First-principles data

Crystal & Space group & System & Theory & Remark & Result & experiment \\
\hline
NiRh$_{3}$Al$_{4}$ & Im$\bar{3}$m & - & PBEsol & - & compression modulus 201 GPa & - \\
cubic dirubidium selenide & - & +2.4% (001) biaxial strain & GW (G₀W₀@PBE) & - & theoretical min. direct gap 3.489 eV & - \\
LiCuGa$_{2}$Te$_{4}$ & I$\bar{4}$ & - & LDA & - & longitudinal sound velocity v$_{l}$ (polycrystalline) 3.631 km s⁻¹; transverse sound velocity v$_{t}$ of the polycrystalline aggregate 1.903 km s⁻¹; θ$_{D}$ from elastic constants 211.7 K & - \\
TaTiMoP3 & P3m1 & - & r2SCAN & - & lowest Γ-point phonon frequency excluding acoustic modes (imaginary reported as negative) 137.5 cm^-1 & - \\
Al3P2As & Imm2 & - & PBEsol & doubtful & electron effective mass 0.31 m₀ & - \\
ullmannite-type PdSbS & P2$_{1}$3 & - & PET-OMAD-S (machine-learned potential) & - & volume per atom 19.5 Å³/atom & - \\
rhombohedral elemental antimony & - & pressure: 1 GPa & PBE & - & theoretical E$_{g}$ 0.00 eV & Sb (amorphous) at ambient pressure: band gap = 0.1 eV \\
nickeline (nickel monoarsenide) & - & -2% (0001) biaxial strain & revPBE & - & electronic DOS in a window of about ±0.2 eV centered on the Fermi energy 0.579 states/eV per atom; energy difference ΔE with respect to the unstrained lattice 6.589 meV atom⁻¹; average in-plane stress (tensile positive) -4.104 GPa & - \\
AlSb (aluminium antimonide) & F$\bar{4}$3m & pressure: 6 GPa & PBEsol+D3 & - & volume per atom 26.7 Å³/atom & AlSb (F-43m) at ambient pressure: volume = 28.86 Å³/atom (diffraction) \\
ZnO & F-43m & -1.5% uniaxial strain along [111] & PBE0 & - & theoretical min. direct gap 3.073 eV & unstrained ZnO (zinc blende, F-43m): band gap = 3.27 eV \\
YGaN$_{2}$ & P$\bar{4}$m2 & (001) in-plane biaxial strain of -3%, no out-of-plane cell relaxation & GW (G₀W₀@PBEsol) & - & theoretical E$_{g}$ 1.44 eV & - \\
ordered Cs$_{0.25}$Li$_{0.75}$F & Pm$\bar{3}$m & - & PET-OMAD-S (machine-learned potential) & - & θ$_{D}$ from elastic constants 337.2 K & - \\
MgZnO2 & P4/mmm & +2.4% biaxial strain in the (001) plane & PW91 & - & electron effective mass 0.22 m₀ & - \\
ordered Al$_{0.75}$Ga$_{0.25}$Sb & P$\bar{4}$3m & - & LDA & - & ΔE$_{mix}$ vs. F$\bar{4}$3m GaSb and F$\bar{4}$3m AlSb 2.643 meV atom⁻¹ & - \\
hexagonal hafnium diboride & - & - & PBE & - & volume per atom 10.0 Å³/atom & volume = 9.90 Å³/atom (diffraction) \\
Sc3AlN4 & I4/mmm & - & PET-OMAD-S (machine-learned potential) & without LO-TO splitting & highest phonon wavenumber at q = 0 (without LO–TO splitting) 613 cm^-1 & - \\
BaCd & Pm-3m & - & PBEsol & - & volume per atom 35.7 Å³/atom & - \\
AlB2-type titanium diboride & P6/mmm & - & r2SCAN & - & electronic DOS in a window of about ±0.2 eV centered on the Fermi energy 0.121 states/eV per atom & - \\
Ga$_{2}$InN$_{3}$ & I$\bar{4}$m2 & - & optB88-vdW & - & electron effective mass 0.07 m₀ & - \\
NaNCO & R3m & +2% biaxial strain in the (11-20) plane, other dimensions held & r2SCAN & - & avg. NN distance r$_{NN}$ 1.513 Å; distance from sodium to the closest atom in its first coordination shell 2.452 Å; largest Na–ligand distance in the first coordination shell 2.526 Å & - \\
ordered Ga$_{0.5}$Al$_{0.5}$N & R$\bar{3}$m & - & PBEsol & - & theoretical min. direct gap 2.827 eV & - \\
AlWCAs & P3m1 & - & PBEsol & - & electronic DOS in a window of about ±0.2 eV centered on the Fermi energy 0.533 states/eV per atom; mean Fermi velocity ⟨v$_{F}$⟩ 6.567 10⁵ m/s; G$_{H}$ 43.15 GPa; Young's modulus E in the Hill approximation 117.9 GPa; C$_{11}$ 219.0 GPa; C$_{12}$ 150.8 GPa & - \\
AlBNAs & R3m & -2% (0001) biaxial strain & PBEsol & - & C$_{44}$ 63.19 GPa; energy difference ΔE with respect to the unstrained lattice 12.87 meV atom⁻¹; average in-plane stress (tensile positive) -8.362 GPa; polycrystalline Poisson's ratio ν (Hill average) 0.264; longitudinal sound velocity v$_{l}$ (polycrystalline) 8.297 km s⁻¹; transverse sound velocity v$_{t}$ of the polycrystalline aggregate 4.698 km s⁻¹ & - \\
α-cesium hydrogen fluoride & I4/mcm & - & HSE06@PBE & - & theoretical min. direct gap 8.754 eV & - \\